Calculated properties

formula & symmetry & system & functional & result & observed \\
\hline
ScNbO₄ & Cmmm, orthorhombic & - & DFT (r2SCAN) & CBM effective mass 0.87 m0 & - \\
NbSi7C8 & Cm & - & GFN1-xTB (tight binding) & V/N 11.6 Å³/atom & - \\
Cd₆Se₅Te & Cm, monoclinic & biaxially strained by +1.6% in the (100) plane, cell otherwise fixed & DFT (LDA) & calculated bandgap 0.22 eV & - \\
PdCo₂ & P-3m1, trigonal & - & DFT (PBE) & crystallographic density D_x 9.847 g/cm^3; nearest-neighbor distance averaged over all atoms 2.497 Å; cell parameter a 2.631 Å; c 6.311 Å; average distance from the Co site to its 12 nearest neighbors 2.593 Å & - \\
Sn3Ge6Si & R3m & +0.5% biaxial strain in the (0001) plane & GFN1-xTB (tight binding) & strain-induced change in total energy 0.467 meV atom⁻¹; average in-plane stress (tensile positive) 0.563 GPa & - \\
bct Sn & I4/mmm, tetragonal & - & PET-MAD-S 1.6 (machine-learned potential) & G_VRH 6.68 GPa; Young's modulus E in the Hill approximation 19.14 GPa; elastic stiffness coefficient c11 52.89 GPa; elastic stiffness coefficient c12 37.86 GPa; elastic stiffness coefficient c13 47.52 GPa; elastic stiffness coefficient c33 76.91 GPa & Sn (I41/amd): shear modulus = 18.4 GPa (cast); Sn (β, I41/amd): Young's modulus = 50 GPa (298 K) \\
Cu2SbFe3O8 & R-3m & - & PBE+U & cell parameter a 6.087 Å; c 15.27 Å & - \\
SnSi₂CGe₂ & P3m1, trigonal & pressure: 5 GPa & rSCAN & DOS within ~0.4 eV of E_F 0.104 states/eV per atom & - \\
KTl₂CrF₆ & Fm-3m, cubic & - & PBE+U & V/N 18.2 Å³/atom & - \\
Zr₄Al₂CN & P-31m, trigonal & - & PET-OMat-S (machine-learned potential) & G_VRH 84.56 GPa; Young's modulus E in the Hill approximation 206.8 GPa; highest phonon frequency at q = 0 for the cell used in the calculation 580.0 cm⁻¹; ΔE relative to the P-3m1 configuration -17.10 meV atom⁻¹ & - \\
monoclinic HfO₂ & - & biaxially strained by -2% in the (001) plane & DFT (PBE) & cell parameter a 5.038 Å; lattice constant b 5.086 Å; c 5.416 Å; crystallographic density D_x 10.20 g/cm^3; nearest-neighbor distance averaged over all atoms 2.051 Å; shortest Hf–neighbor distance in the first coordination shell 2.014 Å & HfO2 (P21/c): a = 5.116, b = 5.172, c = 5.295 Å (on the paper's own axes); unstrained HfO2 (monoclinic, baddeleyite type, P21/c): density = 10.108 g/cm³ (298 K, X-ray density) \\
Ni₃Al & Fm-3m, cubic & - & PET-OMat-S (machine-learned potential) & E_f -0.38 eV atom⁻¹ & Ni3Al (cubic, Pm-3m): formation enthalpy = -153.1 kJ/mol (298 K) \\